Computed values

ordered Ba3Mo0.5W0.5O6 (No. 148); DFT-PBEsol; elastic constant C44: 18.21 GPa; highest zone-centre vibration of the computed cell: 754.9 cm⁻¹; energy of mixing from Ba3MoO6 and Ba3WO6 in the R-3 structure: 0.933 meV/atom; Poisson's ratio (Hill average): 0.379; longitudinal speed of sound in a polycrystal: 4.474 km/s; transverse speed of sound in a polycrystal: 1.975 km/s
Hf2CoCuGe2 (No. 156); MACE-MPA-0 (machine-learned potential); elastic constant C44: 90.58 GPa; Poisson's ratio (Hill average): 0.274; longitudinal speed of sound in a polycrystal: 4.807 km/s; transverse speed of sound in a polycrystal: 2.681 km/s; elastic Debye temperature: 353.0 K
Cs3F2Cl (No. 164); SevenNet-0+D3(BJ) (machine-learned potential); elastic constant C44: 11.70 GPa; Poisson's ratio (Hill average): 0.281; longitudinal speed of sound in a polycrystal: 2.778 km/s; transverse speed of sound in a polycrystal: 1.534 km/s; elastic Debye temperature: 160.8 K
ordered RuGa0.5Al0.5 (No. 123); PET-OMAD-S (machine-learned potential); elastic constant C44: 117.9 GPa; Poisson's ratio (Hill average): 0.301; longitudinal speed of sound in a polycrystal: 5.966 km/s; transverse speed of sound in a polycrystal: 3.184 km/s; elastic Debye temperature: 447.5 K
Mg3Zn4Te7 (No. 160); PET-OMat-S (machine-learned potential); elastic constant C44: 12.81 GPa; Poisson's ratio (Hill average): 0.321; longitudinal speed of sound in a polycrystal: 3.601 km/s; transverse speed of sound in a polycrystal: 1.851 km/s; elastic Debye temperature: 195.1 K
BaAuP (No. 109); DFT-PBEsol; elastic constant C44: 33.90 GPa; Poisson's ratio (Hill average): 0.278; longitudinal speed of sound in a polycrystal: 3.763 km/s; transverse speed of sound in a polycrystal: 2.086 km/s; elastic Debye temperature: 237.9 K
α-Ti (P63/mmc); PET-OMAD-S (machine-learned potential); elastic constant C44: 41.94 GPa; Poisson's ratio (Hill average): 0.309; longitudinal speed of sound in a polycrystal: 6.020 km/s; transverse speed of sound in a polycrystal: 3.167 km/s; elastic Debye temperature: 412.5 K [expt.: C44 46.7 GPa (hexagonal, single crystal, 293 K), Poisson's ratio 0.32 (polycrystal, 295 K), longitudinal speed of sound 6.26 km/s (hcp), transverse speed of sound 3.12 km/s (at room temperature), Debye temperature 415 K (α, A3)]
CsK2LaI6 (No. 146); DFT (LDA); elastic constant C44: 3.84 GPa; highest zone-centre vibration of the computed cell: 145.6 cm⁻¹; Poisson's ratio (Hill average): 0.386; longitudinal speed of sound in a polycrystal: 1.875 km/s; transverse speed of sound in a polycrystal: 0.807 km/s; elastic Debye temperature: 75.33 K